| Compound | Space group | Case | Method | Remark | Result | experimental value |
|---|---|---|---|---|---|---|
| IrNi | P4/mmm | - | GGA-PBEsol | - | elastic Debye temperature θ_D 422.0 K | - |
| BaCaMg2O4 | P4/mmm | - | GGA-PBE | - | ρ 4.120 g cm⁻³; mean distance to the closest neighbouring atom 2.203 angstrom; unit cell dimension a 4.079 angstrom; unit cell dimension c 7.024 angstrom; average distance from the Mg site to its 4 nearest neighbors 2.040 angstrom | - |
| Eu1 Pt5 Sn1 | R3̄, No. 148 | - | PBE+U | - | maximum local spin moment 6.670 Bohr magnetons | - |
| ordered Cd₀.₇₅Zn₀.₂₅S₀.₅Se₀.₅ | R3m, No. 160 | +1.5% (112̄0) biaxial strain | GGA-PBEsol | - | V/N 25 A^3/atom | - |
| SiSn | P63mc | +2% uniaxial strain along [1-100] | PET-MAD-S 1.6 (machine-learned potential) | without LO-TO splitting | highest optical phonon frequency at Γ 338 1/cm | - |
| N3 Sc2 Y1 | P3̄m1, No. 164 | - | GGA-PBE | - | DOS within ~0.2 eV of E_F 0.020 states/eV per atom | - |
| C4 Cr1 Pr1 | Cmmm, No. 65 | - | GGA-PBE | - | V/N 12 A^3/atom | - |
| Au1 Ga1 Se2 | P3m1, No. 156 | - | LDA | - | V/N 24 A^3/atom | - |
| wurtzite Si₀.₅Ge₀.₅ | P6₃mc, No. 186 | - | GFN1-xTB (tight binding) | - | Hill shear modulus 38.04 GPa; Young's modulus (Voigt–Reuss–Hill average) 97.74 GPa; relative total energy (Imm2 phase taken as zero) 25.35 meV per atom; Poisson's ratio ν_H in the Hill approximation 0.285; empirical Vickers hardness estimate 5.744 GPa | - |
| hexagonal boron nitride | - | [11̄00] axis strained uniaxially by -3% | GW (G0W0 from PBE) | - | calculated min. direct gap 5.190 eV | BN (hexagonal (layered), P63/mmc): smallest direct gap 6.42 eV (film, 300 K, photocurrent excitation spectroscopy) |
| ordered In₀.₅Ga₀.₅N | R3̄m, No. 166 | - | GGA-PBEsol | - | heat of formation 0.1 eV/atom | - |
| strontium tungstate (SrWO₄) | I4₁/amd, No. 141 | - | GGA-PBE | - | Hill shear modulus 22.08 GPa; Young's modulus (Voigt–Reuss–Hill average) 58.93 GPa; elastic stiffness c11 112.5 GPa; elastic stiffness c12 19.60 GPa; elastic stiffness c13 35.95 GPa | - |
| ZrWSi2 | Pmmm | - | r²SCAN | - | DOS within ~0.2 eV of E_F 0.518 states/eV per atom; average Fermi velocity 5.737 10⁵ m/s | - |
| Bi1 Cu1 F4 | R3̄m, No. 166 | at a pressure of 10 GPa | LAK | doubtful | directionally averaged hole effective mass (harmonic mean) 5.951 m_e | - |
| ordered Ge₁.₅Si₁.₅N₄ | Pm, No. 6 | at a pressure of 6 GPa | MS2 | - | calculated bandgap energy 3.9 eV | - |
| Ca1 H2 O2 | - | two-dimensional structure | LDA | - | EA 0.7 eV | - |